Calculated properties

DFT (PBE) predicts that YSi2TaO8 in I-4m2 has a unit-cell edge length a of 6.727 Å, a cell parameter along the c axis of 5.987 Å, a ρ_calc of 5.565 g cm⁻³ and a mean distance to the closest neighbouring atom of 1.732 Å.

Measurements on HfN (Fm-3m) find a volume of 11.53 Å³/atom (diffraction). DFT (PBE) predicts that rocksalt hafnium(III) nitride has an average volume per atom of 11.7 Å³ per atom.

DFT-LDA gives ordered Hf0.75Zr0.25O2 in P-4m2 (-2.4% (001) biaxial strain) a mh* (harmonic average over directions) of 1.041 m₀, an E(ε) − E(0) of 25.24 meV per atom and a direction-averaged in-plane stress σip (positive for tension) of -16.41 GPa.

rSCAN gives BaSrTi2O6 (BST 50/50) in P4mm ((001) in-plane biaxial strain of +3%, no out-of-plane cell relaxation) an average electron effective mass of 0.69 m₀.

GFN1-xTB (tight binding) predicts that SnSi3 in P-4m2 has an average volume per atom of 24.1 Å³ per atom.

DFT (PBE) predicts that ordered Al0.625Ga0.375N in P-4 (-2.4% (100) biaxial strain) has an E(ε) − E(0) of 11.38 meV per atom and a direction-averaged in-plane stress σip (positive for tension) of -7.029 GPa.

When unstrained Ga2O3 (beta, monoclinic, C2/m) is measured, the band gap is 4.85 eV. HSE06@PBE predicts that β-Ga2O3 in C2/m (+2% uniaxial strain along [010]) has a computed E_gap of 3.57 eV.

AM05 predicts that TaYBa2F12 in C222 (remark: doubtful) has a mh* (harmonic average over directions) of 5.914 m₀.

DFT (PBE) gives Ni4N (tetranickel nitride) in P-43m (remark: doubtful) a DOS within ~0.2 eV of EF of 0.914 states/eV per atom.

DFT (PBE) gives ordered Ge0.5Si0.5O2 in C2 (-1.5% uniaxial deformation along [001]) a d_max from O to its first coordination shell of 1.749 Å and a mean ε_trans of 0.091 %.

LAK gives In4BP5 in Cm (-2% biaxial strain in the (001) plane) a computed E_gap of 0.87 eV.

DFT (PBEsol) predicts that AlAgCoRu in F-43m has a computed E_gap of 0.00 eV.

DFT (PBE) predicts that Lu2MgO4 in I4/mmm (at a pressure of 3 GPa) has an average volume per atom of 11.7 Å³ per atom.

DFT (PBEsol) gives Pt2CoFe9 in P2/m an average volume per atom of 12.1 Å³ per atom.

DFT (PBEsol) predicts that ordered In0.25Ga0.75P in R3m (-3% (0001) biaxial strain) has a mh* (harmonic average over directions) of 0.259 m₀, an E(ε) − E(0) of 22.60 meV per atom and a direction-averaged in-plane stress σip (positive for tension) of -5.774 GPa.

rev-vdW-DF2 gives TiTe2 (titanium(IV) telluride) in P6_3/mmc a Voigt–Reuss–Hill shear modulus of 13.76 GPa, a modulus of elasticity (Hill average) of 36.28 GPa, a C11 of 77.46 GPa, a C12 of 27.04 GPa, a C13 of 15.88 GPa and a C33 of 43.02 GPa.

MS2 gives ScAlO3 (scandium orthoaluminate) in I4/mcm (remark: doubtful: it includes the strain energy of another functional's geometry) a formation energy from the elements of -3.32 eV/atom.

DFT (PBE) gives Sn2NiPd in P2_1/m an average volume per atom of 19.1 Å³ per atom.

PET-OMAD-S (machine-learned potential) gives ordered SnS0.5Se0.5 in Pmm2 an average volume per atom of 25.2 Å³ per atom.

Experimentally, SiO2 (P3221) has a volume of 12.62 Å³/atom (diffraction). non-SCC DFTB (tight binding) predicts that quartz (silicon(IV) oxide) in P3_221 has an average volume per atom of 12.3 Å³ per atom.

DFT (r2SCAN) predicts that CoIrRu2 in P3m1 has a magnetic moment of 0.51 μB/atom.

WC predicts that AgLiZnS2 in I-4m2 (on the lattice of KLiZnS2) has a computed smallest valence-to-conduction band gap at the same k-point of 0.519 eV.

DFT (PBE) predicts that a sheet of MoReS4 (on the lattice of MoReSe4) has a DOS within ~0.2 eV of EF of 0.468 states/eV per atom.

WC gives Fe3CoB4 in Pm (remark: doubtful: it includes the strain energy of another functional's geometry) a formation energy from the elements of -0.44 eV/atom.